r²SCAN+U run on monoclinic strontium thulium tungsten oxide Sr₂TmWO₆ (C2/m) (remark: 4f levels left out) finished: calculated E_g^dir = 1.38 eV, calculated energy gap including spin-orbit interaction = 1.28 eV
HSE06 hybrid DFT run on monoclinic Cl2 I4 Rb2 V1 (C2/m) finished: calculated E_g^dir = 1.13 eV, calculated energy gap including spin-orbit interaction = 1.09 eV
HSE06 hybrid DFT run on Bi7Fe3Ti3O21 (Cm) finished: calculated E_g^dir = 3.35 eV, calculated energy gap including spin-orbit interaction = 3.15 eV
HSE06 hybrid DFT run on tetragonal cadmium chromium protactinium oxide CdCrPa₂O₈ (I4̄) finished: calculated E_g^dir = 3.48 eV, calculated energy gap including spin-orbit interaction = 3.31 eV
HSE06 hybrid DFT run on triclinic lead lanthanum oxide Pb₄La₂O₇ (P1̄) finished: calculated E_g^dir = 3.18 eV, calculated energy gap including spin-orbit interaction = 3.05 eV, calculated smallest direct gap including spin–orbit coupling (SOC) = 3.07 eV
HSE06 hybrid DFT run on C8H6O2 (P21/c) finished: calculated E_g^dir = 3.96 eV, calculated energy gap including spin-orbit interaction = 3.96 eV
HSE06 hybrid DFT run on monoclinic Ca1 O8 Te1 Ti2 (C2/m) finished: calculated E_g^dir = 4.21 eV, calculated energy gap including spin-orbit interaction = 3.69 eV, calculated smallest direct gap including spin–orbit coupling (SOC) = 4.21 eV
HSE06 hybrid DFT run on orthorhombic gadolinium yttrium sulfide GdYS₃ (Pnma) finished: calculated E_g^dir = 1.60 eV
HSE06 hybrid DFT run on monoclinic francium tungsten chloride FrWCl₆ (C2/c) finished: calculated E_g^dir = 1.33 eV
r²SCAN+U run on cubic F6 Hg2 Mn2 S1 (Fd3̄m) finished: calculated E_g^dir = 0.18 eV, calculated energy gap including spin-orbit interaction = 0.18 eV
HSE06 hybrid DFT run on monoclinic potassium bismuth plutonium sulfide K₃BiPu₂S₆ (C2/m) finished: calculated E_g^dir = 2.88 eV
GW (G₀W₀@r²SCAN) run on post-perovskite CaPtO₃ finished: calculated E_g^dir = 3.19 eV, VBM quasiparticle weight Z = 0.75, spectral weight of the quasiparticle peak at the CBM = 0.77, calculated energy gap including spin-orbit interaction = 3.08 eV, calculated smallest direct gap including spin–orbit coupling (SOC) = 3.21 eV
r²SCAN+rVV10 run on orthorhombic Na₂AuBi intermetallic (Cmcm) finished: calculated E_g^dir = 0.58 eV, calculated energy gap including spin-orbit interaction = 0.24 eV
HSE06 hybrid DFT run on trigonal barium manganese niobium oxide Ba₃MnNb₂O₉ (P3̄m1) finished: calculated E_g^dir = 3.05 eV
HSE06 hybrid DFT run on tetragonal sodium gold carbide NaAuC₂ (P4/mmm) finished: calculated E_g^dir = 2.07 eV, calculated energy gap including spin-orbit interaction = 1.70 eV, calculated smallest direct gap including spin–orbit coupling (SOC) = 1.96 eV
HSE06 hybrid DFT run on orthorhombic K1 La1 O4 Si1 (Pnma) finished: calculated E_g^dir = 6.47 eV, calculated energy gap including spin-orbit interaction = 6.46 eV
HSE06 hybrid DFT run on trigonal cesium gallium vanadium fluoride CsGaVF₆ (P312) finished: calculated E_g^dir = 3.12 eV
HSE06 hybrid DFT run on triclinic strontium iron nitride Sr₂FeN₂ (P1̄) finished: calculated E_g^dir = 1.48 eV
r²SCAN+rVV10 run on monoclinic Ba1 La1 S6 Sb2 (P2₁/c) finished: calculated E_g^dir = 1.83 eV, calculated energy gap including spin-orbit interaction = 1.29 eV
HSE06 hybrid DFT run on monoclinic Cr1 O9 P3 (P2₁/c) finished: calculated E_g^dir = 5.34 eV
HSE06 hybrid DFT run on orthorhombic calcium iron nitride CaFeN₃ (Cmcm) finished: calculated E_g^dir = 1.40 eV
HSE06 hybrid DFT run on fergusonite DyNbO₄ (remark: 4f levels left out) finished: calculated E_g^dir = 5.38 eV; vs measured: band gap 4.93 eV (monoclinic fergusonite, powder, UV-vis diffuse reflectance)
HSE06 hybrid DFT run on rhombohedral bismuth americium oxide Bi₆AmO₁₂ (R3̄) finished: calculated E_g^dir = 1.16 eV
HSE06 hybrid DFT run on Pu2H3Se (P63/mmc) finished: calculated E_g^dir = 0.88 eV